Simulation summary

1. RbNaTe (space group P4/nmm): DD-RSH-CAM with spin-orbit coupling calculated DD-RSH-CAM direct–fundamental gap difference Eg,dir − Eg 0.04 eV
2. LiBaAuBiP (space group P4/nmm): phonons alone in PBEsol, at 300 K electron mean free path at room temperature 10.6 nm
3. CaZrTaN3 (space group P3m1): r2SCAN meta-GGA volume 12.1 Å³ per atom
4. Na3NO4 (space group Cm): HSE06 hybrid DFT calculated band gap Eg 5.43 eV
5. CsTiOF3 (space group P-62m): r2SCAN+rVV10 formation energy -3.47 eV per atom
6. NaTi3N4 (space group Cmmm): r2SCAN meta-GGA formation energy -1.53 eV per atom
7. ScNbO4 (space group P2/c): a learned potential, which relaxed it where DFT didn't equilibrium volume predicted by a machine-learned interatomic potential 13.01 Å³ per atom, MLIP formation energy of the MLIP-relaxed structure -3.360 eV per atom, energy above hull (E_hull) from relaxation with only a machine learning interatomic potential 34 meV/atom
8. YGa2 (space group P6/mmm): r2SCAN+rVV10 volume 20.6 Å³ per atom [lab value: volume = 21.05 Å³/atom (diffraction)]
9. CsLiCl2 (space group P4/nmm): r2SCAN+rVV10 orientation-averaged dn/dp 20.94 10⁻³ per GPa, maximum stress-optic coefficient 18.5 per TPa, max. AOFM for longitudinal acoustic waves 14.34 10⁻¹⁵ s³/kg, maximum Brillouin figure of merit n⁷p²/(ρv) 201.7 10⁻⁹ m² s/kg
10. Ca2N (space group P-3m1), wavelength: 633, thickness: 200: PBEsol, from the optical spectrum ħω_p (Drude) 2.74 eV [lab value: Ca2N (R-3m): plasma energy = 2.78 eV (Drude-Lorentz fit to reflectivity)]
11. RaPd3Ga2 (space group P6/mmm): r2SCAN meta-GGA volumetric mass density 9.59 g/cm3, cohesive energy of the solid 3.95 eV per atom, DOS at the Fermi level 0.241 per eV per atom
12. pyrite FeS2 (space group Pa-3): r2SCAN meta-GGA optical dielectric constant 15.12, minimum optical vibrational frequency 219 cm-1, max. Gamma-point phonon frequency (incl. LO/TO splitting) 448 cm-1, maximum principal refractive index n_max 3.89, average Born effective charge of Fe -3.50 e [lab value: electronic permittivity = 19.8 (298 K)]